| compound | space group | case | theory | remark | result | experiment |
|---|---|---|---|---|---|---|
| ZnHgSeTe | P3m1 | - | DFT-PBE | without LO-TO splitting | top optical phonon 182 cm-1 | - |
| B4N3P | Amm2 | - | DFT-PBEsol | without LO-TO splitting | top optical phonon 1095 cm-1 | - |
| anti-Ruddlesden-Popper Ca4Sb2O | I4/mmm | - | DFT-HSE06 | - | theoretical smallest direct gap 1.915 eV | - |
| SnHfO4 | P4/mmm | at p = 12 GPa | DFT (LDA) | - | volume 10 Å³/atom | - |
| SnSiO4 | P-6m2 | lattice fixed to that of GeSiO4 | DFT-PBEsol | - | theoretical smallest direct gap 4.830 eV | - |
| PbCl2-type stannous chloride | - | +4.5% isotropic strain within the (100) plane | HSE06@PBE | - | theoretical band gap 3.9 eV | unstrained SnCl2 (Pnma): band gap = 3.9 eV (300 K, diffuse reflectance) |
| TiTa | Cmmm | +0.5% biaxial strain in the (010) plane | DFT-PBE | - | longest distance from Ti to its first shell of neighbours 2.855 Å; strain normal to the (010) plane -0.548 % | - |
| Al8P3As5 | Pm | -3.6% uniaxial strain along [001] | PET-OMat-S (machine-learned potential) | - | energy relative to the unstrained cell 11.76 meV/atom; uniaxial stress, positive in tension -4.629 GPa | - |
| CuPt-ordered AlGaAs2 | - | - | DFT (LDA) | - | volume 22 Å³/atom | - |
| Ge2Sb2Te5 | Cm | -2.4% uniaxial strain along [001] | DFT-PBEsol | - | lattice constant a 13.14 Å; lattice constant b 6.015 Å; lattice constant c 9.208 Å; density 6.438 g/cm³; mean distance to the nearest neighbour 2.840 Å; shortest distance from Te to its first shell of neighbours 2.742 Å | unstrained Ge2Sb2Te5 (phase not stated): density = 6.15 g/cm³ (approximate) |
| GaAl3As4 | P-43m | -2.25% isotropic strain within the (111) plane | DFT-PBEsol | without LO-TO splitting | top optical phonon 388 cm-1 | - |
| GaSc2N3 | Immm | - | LDA (VWN) | - | theoretical band gap 0.8 eV | - |
| ZrHfN2 | P-6m2 | uniaxial strain ε = +1.2% along [0001] | PET-MAD-S 1.6 (machine-learned potential) | - | volume 12 Å³/atom | - |
| Al3YN4 | Pm | - | DFT-PBE | - | hole mass (harmonic mean over directions) 1.797 m_e | - |
| BST50 | Fm-3m | - | DFT-PBE | - | mean electron mass 0.60 m_e | - |
| Mg2PtZn | P4/mmm | on the lattice of Li2PtZn | DFT-PBEsol | - | mean distance to the nearest neighbour 2.589 Å; mean distance from the Mg site to its 10 nearest neighbours 2.611 Å | - |
| Sn2CdZnO6 | R3 | - | MACE-MPA-0 (machine-learned potential) | - | lowest optical phonon at the zone centre (negative if imaginary) 101.2 cm⁻¹ | - |
| AlIn | R-3m | - | DFT-PBE | - | volume 22 Å³/atom | - |
| TaW2NbSe8 | P3m1 | - | PBE+D3(BJ) | - | density of states within about 0.4 eV of the Fermi level 0.370 states/eV per atom | - |
| SrTiO3 | R3m | - | DFT-r2SCAN | - | theoretical band gap 2.5 eV | SrTiO3 (perovskite, Pm-3m): band gap = 3.25 eV (indirect) |
| Ir2GdKSe6 | P4/mmm | +2.4% biaxial strain in (001), no Poisson relaxation | DFT-PBE | - | theoretical band gap 0.0 eV | - |
| RhNiAl2 | P4/mmm | -1.2% uniaxial strain along [001] | DFT-PBE | without LO-TO splitting | top optical phonon 393 cm-1 | - |
| Ru2TaTi | P4/mmm | - | WC | - | energy of formation -0.5 eV/atom | - |
| WC-type tantalum nitride | - | - | DFT-PBEsol | without LO-TO splitting | top optical phonon 559 cm-1 | - |
| Al2YLuO6 | P4/mmm | - | DFT-r2SCAN | doubtful: it includes the strain energy of another functional's geometry | energy of formation -3.5 eV/atom | - |
| NiTi3Si4 | Pm | uniaxial strain ε = +0.5% along [010] | DFT (LDA) | - | lattice constant a 4.906 Å; lattice constant b 3.837 Å; lattice constant c 5.886 Å; density 4.839 g/cm³; mean distance to the nearest neighbour 2.410 Å; shortest distance from Ni to its first shell of neighbours 2.257 Å | - |
| trigonal selenium | - | +1% isotropic strain within the (0001) plane | PBE+D3(BJ) | doubtful | mean electronic relative permittivity 20.02; long-wavelength refractive index (mean over directions) 4.474 | unstrained Se (P3121): electronic permittivity = 6.6 (in the basal plane, crystalline, infrared); unstrained Se (trigonal, P3121): refractive index = 2.79 (single crystal, at 1060 nm, least principal value) |
| Ru2NbTa | P4mm | - | DFT-r2SCAN | - | volume 16 Å³/atom | - |
| InAu4Ge | R3 | - | DFT-PBEsol | - | volume 18 Å³/atom | - |
| zeta′-SnAu5 | - | - | MACE-MPA-0 (machine-learned potential) | - | volume 19 Å³/atom | volume = 17.88 Å³/atom (diffraction) |
| Al2Se2ClBr | Pmm2 | - | GW (G0W0 from PBE) | - | theoretical band gap 2.4 eV | - |
| cubic cesium tin bromide | Pm-3m | +1.2% isotropic strain within the (111) plane | DFT-PBEsol | - | volume 38 Å³/atom | - |